Formula & Space group & Theory & E_form [eV/atom] & experiment \\
\hline
NaCl-type calcium telluride & - & optB86b-vdW & -1.7 & formation enthalpy -263.6 kJ/mol (B1, 298.15 K) \\
CdGe2OS6Sr2 & P-421m, no. 113 & HSEsol & -1.4 & - \\
KS8Sb5 & Pc, no. 7 & r2SCAN & -0.5 & - \\
B20 cobalt monosilicide & P213, no. 198 & r2SCAN & -0.5 & formation enthalpy -100 kJ/mol, or -0.52 eV/atom (298 K) \\
D022 titanium trialuminide & - & AM05 & -0.4 & formation enthalpy -34 kcal/mol, or -0.369 eV/atom \\
clinopyroxene CaFeO6Si2 & - & rVV10 & -2.7 & formation enthalpy -2839.9 kJ/mol (hedenbergite, 298.15 K) \\
Mo2S3 & P21/m & vdW-DF3-opt2 & -0.8 & formation enthalpy -98 kcal/mol (298 K) \\
kagome metal Bi5CsTi3 & - & r²SCAN+D4 & -0.4 & - \\
Bi6Cu3IS10 & Pnma, no. 62 & OFR2 & -0.4 & - \\
Tl4CdI6 (thallium cadmium iodide) & P4/mnc, no. 128 & PBE0 & -0.7 & - \\
wurtzite-stannite copper zinc silicon sulfide & - & vdW-DF3-opt2 & -0.6 & - \\
chalcopyrite silver indium telluride & - & HSE06 & -0.4 & formation enthalpy -0.3187 eV/atom \\
hexagonal sodium antimonide & - & optB86b-vdW & -0.5 & formation enthalpy -200 kJ/mol, or -0.52 eV/atom \\
gahnite (zinc aluminate) & - & MS2 & -2.7 & formation enthalpy -2071.1 kJ/mol, or -3.0665 eV/atom (cubic, 298 K) \\
CaC2 & I4/mmm & MACE-MPA-0 (a learned potential that was trained on PBE), at its own relaxed structure and not DFT's & 0.0 & formation enthalpy -62.7 kJ/mol (298 K) \\
defect chalcopyrite mercury gallium selenide & I-4, no. 82 & PBEsol & -0.5 & - \\
MAX-phase GaNTi2 & - & revTPSS & -1.3 & - \\
manganese distannide (MnSn2) & I4/mcm, no. 140 & r²SCAN0 & 0.1 & formation enthalpy -27.4 kJ/mol (tetragonal, 298 K) \\
FeSi-type osmium monosilicide & P213, no. 198 & PBEsol & -0.4 & formation enthalpy -65.2 kJ/mol (298 K) \\
bismuth oxyselenide (Bi2O2Se) & I4/mmm, no. 139 & RPBE & -0.8 & formation enthalpy -437.7 kJ/mol (298 K, temperature dependence of measured decomposition pressure) \\
PrAs & Fm-3m & r²SCAN0 & -1.9 & formation enthalpy -73.4 kcal/mol (NaCl structure) \\
CeRu2Si2 (cerium ruthenium silicide) & I4/mmm, no. 139 & MS2 & -0.8 & - \\
C15 HfCo2 & Fd-3m & AM05 & -0.4 & formation enthalpy -118 kJ/mol (by direct synthesis calorimetry) \\
body-centered tetragonal niobium dioxide & I41/a, no. 88 & r²SCAN+D4 & -2.8 & formation enthalpy -796.6 kJ/mol (298 K) \\